First-principles data

1. zeta-Nb2O5: DFT-r2SCAN cell volume per atom 12 Å^3/atom [experiment: volume 11.91 Å³/atom (diffraction)]